DFT results

Within DFT-r2SCAN, W2AgPt (space group Pmm2) is found to have a bulk modulus K of 261 GPa.

Within PET-OMAD-S (machine-learned potential), Al3BN4 (space group P-43m) is found to have a bulk modulus K of 223 GPa.

Within DFT-PBEsol, Nb2TiN3 (space group P-6m2) is found to have a bulk modulus K of 314 GPa.

beta-brass (ZnCu) was studied in MACE-MPA-0 (machine-learned potential), where its bulk modulus K equals 112 GPa. Experiment gives it a bulk modulus of 116.2 GPa (from measured elastic constants).

rock-salt calcium sulphide (-2% uniaxial strain parallel to [001]) was studied in DFT-PBEsol, where its bulk modulus K equals 65 GPa. Measurements on unstrained CaS (Fm-3m) find a bulk modulus of 64 GPa.

Within DFT-r2SCAN, NbTaV2C4 (space group P4/mmm) is found to have a bulk modulus K of 315 GPa.

Within DFT-r2SCAN, CoAl5 (space group P2/m) is found to have a bulk modulus K of 119 GPa.

hexagonal palladium monotelluride was studied in DFT-PBEsol, where its bulk modulus K equals 117 GPa.